With r²SCAN, we obtain for Y₃Pt₂PdIn₂Sn (Amm2) an average volume per atom of 21.6 Å³ per atom.
With PET-OMAD-S (machine-learned potential), we obtain for BaPt₂CuAu₂ (Cccm) an average volume per atom of 19.4 Å³ per atom.
With r²SCAN, we obtain for TaNb2MoW12 (Fmmm) an average volume per atom of 16.2 Å³ per atom.
With r²SCAN, we obtain for Ir₄YBiO₁₂ (C2/m) an average volume per atom of 12.6 Å³ per atom.
Calculations on In2Ga2STe3 (R3m) with PBEsol yield an average volume per atom of 25.0 Å³ per atom.
Calculations on Ag4Sc4CdIn3Al4 (Immm) with r²SCAN yield an average volume per atom of 19.3 Å³ per atom.
Calculations on InGa5Al2P2As6 (Fmm2) with PBEsol yield an average volume per atom of 22.7 Å³ per atom.
With r²SCAN, we obtain for Sc₅SiSe₃S (Cm) an average volume per atom of 19.9 Å³ per atom.
Calculations on ordered Cs₀.₅Rb₀.₅CdP (P3̄m1) with LDA yield an average volume per atom of 29.2 Å³ per atom.
Calculations on SnZr2STe4Se (Cm) with r²SCAN (remark: doubtful: it relaxed to a cell whose proportions differ from the given one's by over 8%) yield an average volume per atom of 31.5 Å³ per atom.
With r²SCAN, we obtain for NaZnAsO₄ (I4̄) an average volume per atom of 14.3 Å³ per atom.
Calculations on Co₃Ni (Pm3̄m) with CHGNet 0.3.0 (machine-learned potential) yield an average volume per atom of 10.9 Å³ per atom.
With PBEsol, we obtain for ordered Ba₀.₅Sr₀.₅LaNSe (Pc) an average volume per atom of 27.8 Å³ per atom.
Calculations on ordered Al₀.₅Ga₀.₅BiO₄ (Immm) with HSE06 yield an average volume per atom of 11.4 Å³ per atom.
With r²SCAN, we obtain for IrPdPtAgO₆ (R3) an average volume per atom of 11.7 Å³ per atom.
Calculations on HfTaPt₂Si₂ (Pmn2₁) with r²SCAN yield an average volume per atom of 15.5 Å³ per atom.
With LDA, we obtain for Zr₂NbSi₂ (P4/mbm) an average volume per atom of 16.9 Å³ per atom.
With EAM (force field), we obtain for Fe₂Co₈Ni₅Pd (Cm) an average volume per atom of 11.4 Å³ per atom.
With r²SCAN, we obtain for scheelite-type YVO₄ an average volume per atom of 11.8 Å³ per atom. When YVO4 (I41/amd) is measured, the volume is 13.28 Å³/atom (diffraction).
With PBEsol, we obtain for IrRu₈ (C2/m) an average volume per atom of 13.4 Å³ per atom.
With MACE-MPA-0 (machine-learned potential), we obtain for AgCu₃Ni₂Sn₂ (R3̄m) an average volume per atom of 14.6 Å³ per atom.
Calculations on zeta-Ti₄N₃ with MEAM (force field) yield an average volume per atom of 10.6 Å³ per atom.
With PET-OMat-S (machine-learned potential), we obtain for ordered Mg₀.₂₅Zn₀.₇₅Se₀.₅S₀.₅ (Cmm2) an average volume per atom of 22.6 Å³ per atom.
Calculations on ordered Zr₄PtIn₁.₅Ga₁.₅ (I4/mmm) with HSE06 yield an average volume per atom of 19.8 Å³ per atom.
With rev-vdW-DF2, we obtain for ordered SnSTe₀.₇₅Se₀.₂₅ (Pm) an average volume per atom of 27.0 Å³ per atom.
Calculations on ordered W₂MoZr₀.₅Ti₀.₅S₈ (Amm2) with GFN1-xTB (tight binding) (remark: doubtful: it relaxed to a cell whose proportions differ from the given one's by over 8%) yield an average volume per atom of 17.4 Å³ per atom.
With PBEsol, we obtain for Cu₂Ag₂Al₃ (P1) an average volume per atom of 14.5 Å³ per atom.
Calculations on TiCo (P4/mmm) with PBEsol yield an average volume per atom of 12.7 Å³ per atom.
Calculations on RhAl4Ge (I41/amd) with r²SCAN yield an average volume per atom of 17.5 Å³ per atom.
Calculations on ScI₃ (R3̄) with rVV10 yield an average volume per atom of 37.9 Å³ per atom.
Calculations on KBr (R3m) with LDA yield an average volume per atom of 32.7 Å³ per atom. Experimentally, KBr (Fm-3m) has a volume of 35.69 Å³/atom (diffraction).
Calculations on Sr2IrGa2 (C2/m) with r²SCAN yield an average volume per atom of 25.7 Å³ per atom.